Calculated properties

Calculations on Cd$_{2}$Hg$_{2}$S$_{3}$Se (space group Pm) ((010)-plane biaxial strain: -2.25%, cell clamped out of plane) with PBEsol0 yield a theoretical minimum direct energy gap of 1.576 eV.

With LDA+U, we obtain for ordered Mg$_{0.5}$Zn$_{0.5}$O (space group Pmmn) a theoretical minimum direct energy gap of 3.401 eV. Experiment gives Mg0.5Zn0.5O (alloy, P63mc) a band gap of 4.5 eV (film).

With HSE12, we obtain for CsAuTeSe$_{2}$ (space group C2/c) a theoretical minimum direct energy gap of 2.467 eV.

With LDA+U, we obtain for orthorhombic calcium titanate (space group Pnma) a theoretical minimum direct energy gap of 2.674 eV. As measured, CaTiO3 (Pnma) has a smallest direct gap of 3.5 eV (orthorhombic perovskite, Gamma-Gamma, approximate).

Calculations on Mg$_{2}$Lu$_{2}$O$_{5}$ (space group P6$_{3}$/mmc) with HSE06 yield a theoretical minimum direct energy gap of 4.348 eV, a hole effective mass (harmonic mean over directions) of 1.586 m_0 and a median of the energy distribution of optical transitions of 11.07 eV.

Calculations on STO (space group P4mm) with HSE06 yield a theoretical minimum direct energy gap of 3.794 eV. When SrTiO3 (cubic perovskite, Pm-3m) is measured, the smallest direct gap is 3.75 eV (Γ-Γ).

With rVV10, we obtain for C$_{6}$H$_{7}$N$_{3}$OS (space group P2$_{1}$/c) a theoretical minimum direct energy gap of 2.253 eV.

Calculations on C$_{6}$N$_{6}$O$_{3}$ (space group P2$_{1}$) with HSE06+D3(BJ) yield a theoretical minimum direct energy gap of 3.922 eV.

With mBEEF, we obtain for Na2AgCuTe2 (space group P-6m2) a theoretical minimum direct energy gap of 0.605 eV.

With r2SCAN, we obtain for BAl$_{3}$P$_{3}$As (space group P3m1) a theoretical minimum direct energy gap of 0.752 eV.

Calculations on ordered Ge$_{0.125}$Si$_{0.875}$ (space group Cm) (+0.8% (010) biaxial strain) with LDA yield a theoretical minimum direct energy gap of 0.765 eV.

With HSE06, we obtain for CaGe$_{2}$O$_{5}$ (space group P-1) ((010)-plane biaxial strain: +3%, cell clamped out of plane) a theoretical minimum direct energy gap of 3.993 eV, a ΔE vs. the undeformed cell of 20.00 meV per atom and a mean in-plane stress (negative in compression) of 9.262 GPa.

Calculations on PbB2Te4 (space group I422) with MGGAC yield a theoretical minimum direct energy gap of 1.562 eV.

With r2SCAN, we obtain for Ba$_{4}$Bi$_{2}$S (space group I4/mmm) a theoretical minimum direct energy gap of 0.941 eV.

Calculations on sodium oxide (space group Pnma) with HSE06 yield a theoretical minimum direct energy gap of 3.522 eV and a median of the energy distribution of optical transitions of 8.588 eV.

With DD-r²SCANH, we obtain for CaHgPH (space group P6$_{3}$mc) a theoretical minimum direct energy gap of 1.467 eV.

With DD-r²SCANH, we obtain for SnO2 (space group Fd-3m) (-1.2% uniaxial strain along [110]) a theoretical minimum direct energy gap of 5.113 eV. Measurements on unstrained SnO2 (P42/mnm) find a band gap of 3.6 eV (300 K, optical).

Calculations on beta-silver gallium oxide (-1% (100) biaxial strain) with PBEsol yield a theoretical minimum direct energy gap of 0.315 eV. When unstrained AgGaO2 (Pna21) is measured, the band gap is 2.19 eV (powder).

With GW (G0W0@r²SCAN), we obtain for ordered GaP$_{0.5}$As$_{0.5}$ (space group Cm) (+2% (010) biaxial strain) a theoretical minimum direct energy gap of 1.778 eV. Experiment gives GaP0.5As0.5 (alloy, F-43m) a smallest direct gap of 2.04 eV (polycrystal, 1e+17 carriers per cm³, 300 K, electroreflectance).

With HSE06, we obtain for LaScO$_{2}$Se (space group Cmcm) (ε = +3.6% along [100], all other strain components zero) a theoretical minimum direct energy gap of 3.021 eV, a ΔE vs. the undeformed cell of 11.41 meV per atom and a uniaxial stress (tension positive) of 5.731 GPa.

Calculations on SrCuSeF (space group P4/nmm) with evGW@r²SCAN yield a theoretical minimum direct energy gap of 2.868 eV. As measured, SrCuSeF (P4/nmm) has a band gap of 2.8 eV (film, UV-vis-NIR optical transmission).

With r²SCAN+rVV10, we obtain for PbZnSSe (space group R3m) (at 1 gigapascals) a theoretical minimum direct energy gap of 1.221 eV.

With PBEsol, we obtain for LiNbO3-type magnesium titanate (ε = +2.25% along [1-100], all other strain components zero) a theoretical minimum direct energy gap of 3.607 eV. In experiments on unstrained MgTiO3 (geikielite, R-3), the band gap is 3.7 eV.

With HSE06+D3(BJ), we obtain for CH7F5N6O2S (space group P-1) (at 3 GPa) a theoretical minimum direct energy gap of 4.695 eV.